First-principles data

Within PBEsol, FePtNi2 in Cmmm is found to have a compression modulus of 234 GPa.
Within MACE-MPA-0 (machine-learned potential), orthorhombic ordered In$_{0.5}$Al$_{0.5}$P$_{0.25}$Sb$_{0.75}$ in No. 25 is found to have a compression modulus of 51 GPa.
orthorhombic As1 Mg3 Sb1 in No. 25 was studied in PBE, where its compression modulus equals 40 GPa.
rhombohedral Sb1 Sc1 Se1 Te2 in No. 160 was studied in PET-OMAD-S+D3(BJ) (machine-learned potential), where its compression modulus equals 48 GPa.
Within rigid-ion Morse (force field), orthorhombic ordered Mg$_{0.8}$Zn$_{0.2}$O in No. 71 is found to have a compression modulus of 172 GPa.
In2GaSb3 in Imm2 was studied in PET-OMat-S (machine-learned potential), where its compression modulus equals 38 GPa.
Within PET-MAD-S 1.6 (machine-learned potential), orthorhombic ordered MoGe$_{0.5}$Si$_{1.5}$ in No. 38 is found to have a compression modulus of 184 GPa.
TaMo3CN3 in P3m1 was studied in PET-OMat-S (machine-learned potential), where its compression modulus equals 345 GPa.
cubic ordered Ta$_{0.75}$Nb$_{0.25}$C in No. 221 was studied in PET-OMat-S (machine-learned potential), where its compression modulus equals 311 GPa.
CaV2As2 in P-3m1 was studied in PET-OMat-S (machine-learned potential), where its compression modulus equals 77 GPa.
Within PBEsol, monoclinic Al2 Cd1 Sb4 Sn1 in No. 8 is found to have a compression modulus of 47 GPa.
Cu2Ni3Sn2 in C2/m was studied in MACE-MPA-0 (machine-learned potential), where its compression modulus equals 85 GPa.
Within PET-OMat-S (machine-learned potential), monoclinic Al1 Li3 Mo2 O6 in No. 12 is found to have a compression modulus of 93 GPa.
Within PET-OMat-S (machine-learned potential), TiW3Fe8 in P3m1 is found to have a compression modulus of 176 GPa.
monoclinic Al8 Cd2 Ni1 Pt1 in No. 10 was studied in PET-OMat-S (machine-learned potential), where its compression modulus equals 80 GPa.
orthorhombic Nb1 Si4 Ti1 in No. 22 was studied in PBEsol, where its compression modulus equals 169 GPa.
Within MACE-MPA-0+D3(BJ) (machine-learned potential), rhombohedral ordered ZnGa$_{0.5}$Al$_{1.5}$O$_{4}$ in No. 166 is found to have a compression modulus of 196 GPa.
Ga3SbS4 in I4/mmm was studied in PBE, where its compression modulus equals 60 GPa.
monoclinic ordered Hf$_{0.8}$Ti$_{0.2}$S$_{2}$ in No. 12 was studied in PET-OMAD-S+D3(BJ) (machine-learned potential), where its compression modulus equals 50 GPa.
B1 zinc(II) oxide was studied in MACE-MPA-0 (machine-learned potential), where its compression modulus equals 183 GPa. As measured, it has a bulk modulus of 191 GPa (powder, 300 K, X-ray P-V-T Birch-Murnaghan fit).
cubic aluminum nitride in No. 225 was studied in SevenNet-0 (machine-learned potential), where its compression modulus equals 271 GPa. In experiments on AlN (Fm-3m), the bulk modulus is 221 GPa (rocksalt).
Within SevenNet-l3i5 (machine-learned potential), triclinic Hf1 N8 Pb1 Si4 in No. 1 is found to have a compression modulus of 151 GPa.
orthorhombic In1 N3 Sc1 Y1 in No. 44 was studied in MACE-MPA-0 (machine-learned potential), where its compression modulus equals 172 GPa.
monoclinic Co3 Mo3 Si2 Sn2 in No. 6 was studied in PET-OMat-S (machine-learned potential), where its compression modulus equals 153 GPa.